First-principles data

When NiAuSn (I4/mmm) is calculated with HSE12s, the V/N is 17 Å³/atom. We ran rVV10 on sudovikovite (platinum(IV) selenide) and found that its V/N is 22 Å³/atom. Measurements on PtSe2 (P-3m1) find a volume of 20.18 Å³/atom (diffraction). When cubic Na6OTe2 (Fm-3m, No. 225) is calculated with LAK, the V/N is 25 Å³/atom. When orthorhombic Ba2Cd6BiSb (Amm2, No. 38) is calculated with HISS, the V/N is 30 Å³/atom. When monoclinic NaLi3B2F10 (C2/m, No. 12) (ε_biax = +0.5% in the (001) plane) is calculated with BEEF-vdW, the V/N is 12 Å³/atom. When tetragonal Ag2HgGeS4 (I-42m, No. 121) (ε_biax = -3% in the (001) plane) is calculated with PBEsol, the V/N is 22 Å³/atom. When tetragonal BiSO (I4/mmm, No. 139) is calculated with SevenNet-0 (machine-learned potential), the V/N is 19 Å³/atom. When tetragonal TaRh4Al5 (P4/mmm, No. 123) is calculated with PBEsol, the V/N is 14 Å³/atom. We ran r²SCAN+SOC on monoclinic K2ThSnS4 (P2/m, No. 10) and found that its V/N is 28 Å³/atom. We ran HSE06 on tetragonal Cu2InGaTe4 (I-42m, No. 121) (ε_biax = +1.5% in the (001) plane) and found that its V/N is 29 Å³/atom. We ran LDA on rock-salt lead monoselenide (Fm-3m, No. 225) and found that its V/N is 27 Å³/atom. In experiments on it, the volume is 28.71 Å³/atom (diffraction). When orthorhombic WMoRhPt (Pmmm, No. 47) is calculated with LDA, the V/N is 14 Å³/atom. When monoclinic Sr2Ga2Al2TeS7 (Cm, No. 8) is calculated with r²SCAN, the V/N is 25 Å³/atom. We ran rVV10 on NbWMoS6 (Cm) and found that its V/N is 19 Å³/atom. We ran PBEsol on rhombohedral Sc4In2GaN7 (R3m, No. 160) and found that its V/N is 11 Å³/atom. When Hf2Zr2CN (Cmmm) is calculated with OFR2, the V/N is 16 Å³/atom.